DFT results

Compound; Space group; System; Theory; Cell volume per atom [Å^3/atom]; experiment
C1 Li2 N2; I4/mmm; -; HSE06 hybrid DFT; 11.7; volume 11.78 Å³/atom (diffraction)
Li2 Mg1 Pb1; Fm3̄m; -; r2SCAN meta-GGA; 19.4; volume 19.49 Å³/atom (diffraction)
LaSI; Pmmn; -; r2SCAN+D4; 39.8; -
H2 Ni1 Pd1; R3̄m; -; r2SCAN meta-GGA; 7.5; -
TiNbAl2; P4/mmm; -; r2SCAN meta-GGA; 16.3; -
Ca3 O8 P2; R3̄m; -; r2SCAN meta-GGA; 11.4; volume 11.42 Å³/atom (diffraction)
Cl2 Li1 Rb1; P4/nmm; -; r2SCAN+rVV10; 25.3; -
Ba1 H4 Pd2 Sr1; P4/mmm; -; r2SCAN meta-GGA; 14.5; -
Cu4 H4 Mg1 Ni1; Cmmm; -; r2SCAN meta-GGA; 8.3; -
B1 F4 Sb1 Zn2; P2₁2₁2₁; -; r2SCAN+rVV10; 17.7; -
O49 Sr19 V12; P3; spin polarization neglected; r2SCAN meta-GGA; 16.5; -
Rh4 Sr1 Yb1; F4̄3m; -; r2SCAN meta-GGA; 18.1; -